Calculated properties

r2SCAN gives AlGaMn4 [Cmmm, orthorhombic] ((001) in-plane biaxial strain of -3.6%) a calculated band gap of 0.00 eV.

HSE06 predicts that Pd3NaB [P6/mmm, hexagonal] has an elastic modulus C33 of 277.2 GPa, an elastic modulus C44 of 1.19 GPa and a Hill-averaged Poisson ratio of 0.402.

PET-OMat-S (machine-learned potential) predicts that AlSc4CuTe8 [P-42m, tetragonal] has a ΔHf of -0.74 eV per atom.

PBEsol gives reidite (ZrSiO4) [I41/a] a volume per atom of 9.8 Å³ per atom. Measurements on ZrSiO4 (I41/a) find a volume of 10.09 Å³/atom (diffraction).

HSE06 predicts that Ru2HfZr [Fm-3m, cubic] has a density of states within about 0.2 eV of the Fermi energy of 0.158 states/eV per atom and an average Fermi velocity of 4.102 10⁵ m/s.

r2SCAN gives GaInZnTe2S2 [P1, triclinic] (remark: without LO-TO splitting) a highest phonon wavenumber at q = 0 (without LO–TO splitting) of 321 cm-1.

WC predicts that GaBa2O4 [I4/mmm, tetragonal] has a density of states within about 0.2 eV of the Fermi energy of 1.256 states/eV per atom.

LDA predicts that 3R-CuLaO2 (+3% [11-20] uniaxial strain, lateral dimensions fixed) has a lowest Γ-point phonon frequency excluding acoustic modes (imaginary reported as negative) of 113.9 cm-1.